scandium(III) selenide (space group R-3m, rhombohedral), two-dimensional (2D) nanosheet, thickness of 3 layers by sX-LDA => calculated minimum vertical band gap 2.634 eV; vs experiment: bulk Sc2Se3 (Fddd): band gap = 2.13 eV
Cl6 In1 Rb1 Sn1 (space group P312, trigonal), (11-20) surface, slab thickness = 7.0 Å by HSE06 => calculated minimum vertical band gap 4.601 eV
germanium dioxide (space group C2/m, monoclinic), (100) surface, slab thickness = 13.7 Å by HISS => calculated minimum vertical band gap 5.471 eV; vs experiment: bulk GeO2 (rutile, P42/mnm): band gap = 4.6 eV (single crystal, spectroscopic ellipsometry)
potassium cyanide (space group Cc, monoclinic), (010) surface, slab thickness = 4.4 Å by HSE06 => calculated minimum vertical band gap 7.029 eV
magnesium iodide (space group R-3m, rhombohedral), two-dimensional (2D) nanosheet, thickness of 2 layers by HISS => calculated minimum vertical band gap 5.461 eV, direction-averaged hole mass m_h (harmonic mean) 0.648 m₀
Pb1 Sr2 (space group Pnma, orthorhombic), (001) surface, slab thickness = 15.1 Å by HSE06 (remark: doubtful: the gap is so narrow that the bands may be crossed or inverted) => calculated minimum vertical band gap 0.121 eV
H4 K1 Mg1 Rb1 (space group I4mm, tetragonal), (100) surface, slab thickness = 6.1 Å by r2SCAN+rVV10 => calculated minimum vertical band gap 2.976 eV
H1 Se2 V1 (space group R3m, rhombohedral), two-dimensional (2D) nanosheet, thickness of 5 layers by r2SCAN+D3(BJ) => calculated minimum vertical band gap 1.821 eV
LiSnS2 (space group R-3m), (10-10) surface, 8.7 Å film by HSE06 => calculated minimum vertical band gap 1.239 eV
Pb5 S2 Se3 (space group Immm, orthorhombic) by r2SCAN+SOC (remark: doubtful: the gap is so narrow that the bands may be crossed or inverted) => calculated minimum vertical band gap 0.117 eV
Al5 As2 P3 (space group Cm, monoclinic), (010) surface, slab thickness = 7.8 Å by HSE06 => calculated minimum vertical band gap 2.174 eV
silver aluminum selenide (space group P3m1, trigonal), (11-20) surface, slab thickness = 5.6 Å by mTASK => calculated minimum vertical band gap 2.958 eV; vs experiment: bulk AgAlSe2 (I-42d): band gap = 2.7 eV (powder, diffuse reflectance)